Simulation summary

According to HSE, TlGa3Al2P6 [P3m1] has a theoretical band gap of 1.38 eV.

Experiment gives In0.5Al0.5P (zincblende random alloy, F-43m) a smallest direct gap of 2.6 eV (film, low-temperature optical absorption). At the GW (G₀W₀@PBEsol) level, CuPt-type InAlP2 (at 1.5 GPa) shows a theoretical band gap of 1.94 eV.

At the r²SCAN level, Zn2GeSiSb4 [I-4] shows a theoretical band gap of 0.38 eV.

According to N12, AgCuGa2Te2S2 [C2] has a theoretical band gap of 0.27 eV.

According to r²SCAN, PbZn3SSe3 [Pmm2] has a theoretical band gap of 1.00 eV.

At the HSE level, YHfZn2 [P4/mmm] shows a theoretical band gap of 0.00 eV.

At the DD-r2SCANH level, YAgS2 [P-3m1] shows a theoretical band gap of 2.62 eV.

According to HSE06+D3(BJ), BiSbTe3 [P2/m] (at 1 GPa) has a theoretical band gap of 0.33 eV.